DFT results

compound, symmetry, case, experiment, method, remark, result
B2NAs, C2/m, -, -, r²SCAN+rVV10, "doubtful: the cells may differ in a second way, such as a distortion that only some of them made, so their differences needn't come from the stated change", density ρ 4.250 g/cm^3; mean nearest-neighbor separation 1.629 Å; mean As-site bond distance (CN = 3) 2.116 Å
La2ScInO6, Fm-3m, -, -, DFT-PBEsol, -, density ρ 6.581 g/cm^3; mean nearest-neighbor separation 2.185 Å; cell length a 8.136 Å; mean In-site bond distance (CN = 6) 2.063 Å
GaInY2N4, P2/m, -, -, DFT-PBEsol, -, density ρ 6.874 g/cm^3; mean nearest-neighbor separation 2.290 Å; cell length a 5.534 Å; unit-cell edge length b 3.358 Å; unit-cell parameter c 5.785 Å; β (conventional cell) 110.0 deg
Mn3CoPdNi, P4mm, -, -, DFT-PBE, -, density ρ 8.168 g/cm^3; mean nearest-neighbor separation 2.546 Å; cell length a 2.967 Å; unit-cell parameter c 8.977 Å; first-shell ⟨d⟩ at the Mn site 2.614 Å
PtPdSi, F-43m, -1.5% biaxial strain parallel to (001), -, DFT-PBEsol, -, density ρ 12.05 g/cm^3; mean nearest-neighbor separation 2.453 Å; shortest Pd–X distance (X in the first shell) 2.453 Å; longest Pd bond length in the first coordination shell 2.453 Å; lattice strain Δd/d_0 of the (001) planes 3.030 %
WCoNi2Si8, P2/m, -, -, DFT-PBE, -, density ρ 5.730 g/cm^3; mean nearest-neighbor separation 2.346 Å; cell length a 7.152 Å; unit-cell edge length b 3.662 Å; unit-cell parameter c 7.201 Å; β (conventional cell) 116.0 deg
MnPtO3, R3c, -, -, DFT-PBEsol, -, density ρ 9.105 g/cm^3; mean nearest-neighbor separation 1.986 Å; cell length a 5.213 Å; unit-cell parameter c 13.86 Å; mean Pt-site bond distance (CN = 6) 2.071 Å
ordered AlSb0.75As0.25, P-43m, -, -, DFT-PBEsol, -, density ρ 4.139 g/cm^3; mean nearest-neighbor separation 2.564 Å; cell length a 6.036 Å; mean Sb-site bond distance (CN = 4) 2.649 Å
antiperovskite Y3InC, -, -, "a = 4.902 Å (single crystal, single-crystal diffraction)", DFT (r2SCAN), -, density ρ 5.493 g/cm^3; mean nearest-neighbor separation 2.663 Å; cell length a 4.918 Å; mean In-site bond distance (CN = 12) 3.478 Å
Sc2GaN3, P-3m1, -, -, DFT-PBE, -, density ρ 5.100 g/cm^3; mean nearest-neighbor separation 2.210 Å; cell length a 3.161 Å; unit-cell parameter c 7.588 Å; mean Ga-site bond distance (CN = 6) 2.183 Å
SrPbZr2O6, Amm2, -, -, DFT-PBEsol, -, density ρ 6.780 g/cm^3; mean nearest-neighbor separation 2.148 Å; cell length a 4.146 Å; unit-cell edge length b 8.201 Å; unit-cell parameter c 8.259 Å; mean Sr-site bond distance (CN = 8) 2.742 Å
LuCoGa5, P4/mmm, -, "a = 4.184, c = 6.718 Å (HoCoGa5-type tetragonal, single crystal)", DFT-PBE, -, density ρ 8.134 g/cm^3; mean nearest-neighbor separation 2.606 Å; cell length a 4.197 Å; unit-cell parameter c 6.752 Å; mean Lu-site bond distance (CN = 12) 2.959 Å
LaTi2AlO6, Pmn2_1, -, -, DFT (r2SCAN), -, density ρ 5.241 g/cm^3; mean nearest-neighbor separation 1.909 Å; cell length a 8.038 Å; unit-cell edge length b 5.296 Å; unit-cell parameter c 5.323 Å; mean Ti-site bond distance (CN = 6) 2.072 Å
ScNaH2F2, R3m, -, -, rev-vdW-DF2, -, density ρ 2.533 g/cm^3; mean nearest-neighbor separation 2.105 Å; cell length a 3.633 Å; unit-cell parameter c 18.58 Å; mean Na-site bond distance (CN = 3) 2.357 Å
CaAl2ZrO6, P4/mmm, -, -, DFT (r2SCAN), -, density ρ 4.804 g/cm^3; mean nearest-neighbor separation 1.967 Å; cell length a 3.642 Å; unit-cell parameter c 7.331 Å; mean Ca-site bond distance (CN = 12) 2.679 Å
wurtzite HgSe, P6_3mc, -, "HgSe (tiemannite, F-43m): density 8.266 g/cm³", DFT-PBE, -, density ρ 7.519 g/cm^3; mean nearest-neighbor separation 2.714 Å; cell length a 4.433 Å; unit-cell parameter c 7.255 Å; mean Hg-site bond distance (CN = 4) 2.717 Å
ordered Hf0.5Zr0.5Se2, P-3m1, -, -, PBE+D3(BJ), -, density ρ 6.679 g/cm^3; mean nearest-neighbor separation 2.676 Å; cell length a 3.725 Å; unit-cell parameter c 12.12 Å; mean Zr-site bond distance (CN = 6) 2.683 Å
Nb2Pb4C3Ge3, P3m1, -, -, DFT (r2SCAN), -, density ρ 7.864 g/cm^3; mean nearest-neighbor separation 2.453 Å; cell length a 3.467 Å; unit-cell parameter c 25.73 Å; first-shell ⟨d⟩ at the Nb site 2.019 Å
CuHgO2, P3m1, -, -, DFT-PBEsol, -, density ρ 9.024 g/cm^3; mean nearest-neighbor separation 1.986 Å; cell length a 3.241 Å; unit-cell parameter c 5.992 Å; mean Hg-site bond distance (CN = 4) 2.253 Å
Al2AsSb, F-43m, -1.5% biaxial strain in the (001) plane, -, DFT-PBEsol, -, density ρ 4.057 g/cm^3; mean nearest-neighbor separation 2.517 Å; shortest Al–X distance (X in the first shell) 2.481 Å; longest Al bond length in the first coordination shell 2.627 Å; lattice strain Δd/d_0 of the (001) planes 1.484 %
NaLiY2S4, P1, P1 ordered phase, -, DFT (r2SCAN), -, density ρ 3.269 g/cm^3; mean nearest-neighbor separation 2.680 Å; cell length a 6.753 Å; unit-cell edge length b 7.825 Å; unit-cell parameter c 7.849 Å
ordered WS0.5Se1.5, P2_1/m, -, -, r²SCAN+D3(BJ), -, density ρ 8.835 g/cm^3; mean nearest-neighbor separation 2.467 Å; cell length a 5.653 Å; unit-cell edge length b 3.266 Å; unit-cell parameter c 12.96 Å; β (conventional cell) 90.41 deg
SrCoOTe, Cmcm, -, -, DFT-PBEsol, -, density ρ 5.814 g/cm^3; mean nearest-neighbor separation 2.228 Å; cell length a 4.526 Å; unit-cell edge length b 19.57 Å; unit-cell parameter c 3.744 Å; first-shell ⟨d⟩ at the Co site 1.896 Å
ordered HfS1.5Te0.5, P3m1, -, -, rVV10, -, density ρ 6.574 g/cm^3; mean nearest-neighbor separation 2.644 Å; cell length a 3.631 Å; unit-cell parameter c 12.85 Å; mean Hf-site bond distance (CN = 6) 2.679 Å